When Au3Ag in I4/mmm is calculated with SevenNet-0 (machine-learned potential), the bulk modulus is 122 GPa.
We ran SevenNet-l3i5 (machine-learned potential) on PdSc$_2$Sb$_3$ in P-4m2 (+1.5% biaxial strain parallel to (001), zero out-of-plane strain) (remark: doubtful: it relaxed to a cell whose proportions differ from the given one's by over 8%) and found that its total energy per atom referenced to zero strain is 6.526 meV/atom and its average in-plane stress (σ$_{xx}$ + σ$_{yy}$)/2 (tensile > 0) is 2.954 GPa.
We ran DFT-HSE06 on GeTiO$_3$ in P4mm (under an applied pressure of 12 GPa) and found that its mean atomic volume is 11.1 Å³ per atom.
We ran HSE03 on corundum-type vanadium trioxide in R-3c and found that its maximum spin magnetic moment on a single atom is 1.897 Bohr magnetons. As measured, it has an ordered moment of 1.2 μB (for V).
When CdAgCuSiSe$_2$Te$_2$ in C2 (using the CuAgZnSiSe$_2$Te$_2$ cell parameters) is calculated with DFT-HSE06, the calculated E$_g$ is 1.15 eV.
We ran vdW-DF2 on monoclinic nickel(II) tungstate (+2% biaxial strain parallel to (010)) and found that its calculated E$_g$ is 0.72 eV. Experiment gives unstrained NiWO4 (wolframite, P2/c) a band gap of 2.97 eV.
When A15 RuCr$_3$ is calculated with DFT-r2SCAN, the mass density is 8.854 g/cc, the mean NN distance is 2.360 angstrom, the lattice constant a is 4.586 angstrom and the mean Ru-site bond distance (CN = 12) is 2.563 angstrom. When it is measured, a = 4.683 Å (A15, annealed).
When antiperovskite Mn4N in Pm-3m is calculated with DFT (LDA), the mean atomic volume is 9.7 Å³ per atom. When Mn4N (Pm-3m) is measured, the volume is 11.57 Å³/atom (diffraction).